formula, space group, system, functional, remark, result, measured
KNaLi2Be4SbP3, Cm, -, HSE, -, calculated band-gap energy 1.20 eV, -
C2FNO, P-1, -, HSE06+D3, -, lowest ω_opt(Γ) (< 0 if imaginary) -25.12 cm⁻¹, -
Mg2GeSe4, I-42m, -, DD-r2SCANH, -, calculated Eg (direct) 3.874 eV, "Mg2GeSe4 (orthorhombic, Pnma): band gap 2.02 eV (single crystal)"
intermetallic Mg2AuSn, P4/mmm, -, HSE, -, average volume per atom 20.6 Å^3/atom, -
SiGe, P-6m2, -, r²SCAN, -, average volume per atom 21.3 Å^3/atom, -
SnTiGe2Te2, P4mm, +1.2% uniaxial strain along [001], LDA, -, lowest ω_opt(Γ) (< 0 if imaginary) 32.11 cm⁻¹, -
barium bismuth oxide BaBi2O4, C2/m, "+2.4% biaxial strain in the (100) plane, other dimensions held", r2SCAN+D3(BJ), -, lowest ω_opt(Γ) (< 0 if imaginary) 35.08 cm⁻¹, -
intermetallic Zr2ZnAl, Cmmm, -, HSE, doubtful: it includes the strain energy of another functional's geometry, formation energy from the elements -0.37 eV/atom, -
InAsO3, R3m, -, GGA-PBEsol, -, εs 7.7, -
VSnO2, R-3m, -, r²SCAN, -, DOS within ~0.2 eV of EF 0.318 states/eV per atom; mean carrier speed at the Fermi energy 4.630 10⁵ m/s; DOS spin polarization near EF 71.23 %; largest local spin magnetic moment μ_spin 1.660 μ_B, -
B6Ge, R-3m, -, GGA-PBEsol, -, lowest ω_opt(Γ) (< 0 if imaginary) 130.2 cm⁻¹, -
calcium lithium indium sulfide CaLi2InS4, I-42m, -, HSE, -, calculated band-gap energy 0.00 eV, -
PbSn2Te2Se, C2, -, r²SCAN, -, formation energy from the elements -0.38 eV/atom, -
bismuth rhodium iodide BiRhI6, C2, -2.25% uniaxial strain along [100], rVV10, -, average volume per atom 38.3 Å^3/atom, -
Ca4BiS2I, I4/mmm, -, HSE, -, calculated band-gap energy 1.80 eV, -
calcium magnesium oxide Ca3MgO, Pm-3m, -, AM05, -, DOS within ~0.2 eV of EF 0.598 states/eV per atom, -
GaPSSe3, P1, on the lattice of AlPSSe3, r2SCANh, -, calculated Eg (direct) 2.930 eV, -
Ag5H3F2, C2/m, -, HSE, -, calculated band-gap energy 0.00 eV, -
Pd2Pt3Ag4, Fmm2, -, MACE-MPA-0 (machine-learned potential), -, bulk elastic modulus 135 GPa, -
Ru4GeSi3, R3, at 4 GPa, r²SCAN, -, lowest ω_opt(Γ) (< 0 if imaginary) 156.5 cm⁻¹; mean κ_lat (T = 300 K) 13.05 W/mK; lattice contribution to the thermal conductivity normal to the c axis at 300 K 12.69 W/mK; κph ∥ c at 300 K 13.79 W/mK; average lattice thermal conductivity of the isotopically pure crystal at 300 K 13.50 W/mK, -
SrZn2SiAs, I4mm, -, r2SCAN+rVV10, -, DOS within ~0.2 eV of EF 0.363 states/eV per atom, -
hexagonal vanadium disilicide, -, -2.4% uniaxial strain along [11-20], OFR2, -, calculated band-gap energy 0.00 eV, "unstrained VSi2 (P6222): band gap 0 eV (a metal, no gap)"
palladium platinum germanide Pd5PtGe3, Amm2, -, PET-OMat-S (machine-learned potential), -, S-wave velocity of the polycrystalline material 1.800 km/s; elastic-constant Debye temperature TD 242.7 K, -
AlBNAs, Amm2, -, vdW-DF, -, effective mass of electrons 0.57 m0, -
LiZnP, P63mc, -, HSE, -, calculated band-gap energy 2.00 eV, LiZnP (F-43m): band gap 2.12 eV (95 K)
magnesium zirconium nitride MgZr3N, Pmmm, at 8 GPa, HSE, -, calculated band-gap energy 0.00 eV, -
ScGa2AlN4, I-4, -, PET-MAD-S 1.6+D3(BJ) (machine-learned potential), -, average volume per atom 11.7 Å^3/atom, -
zirconium lead oxide ZrPbO4, Cmmm, -, HSE, -, calculated band-gap energy 2.43 eV, -
Cd5MgS4Se2, Pmm2, -, r²SCAN, without LO-TO splitting, ω_max(Γ) 330 cm⁻¹, -
CsAlSeS, Ama2, -0.5% uniaxial strain along [001], MS2, -, average volume per atom 36.4 Å^3/atom, -
half-Heusler MgAuSn, F-43m, -, HISS, -, calculated band-gap energy 0.00 eV, -
rubidium silver aluminum fluoride RbAgAlF6, C2, -, r2SCAN+SOC, -, average volume per atom 17.0 Å^3/atom, -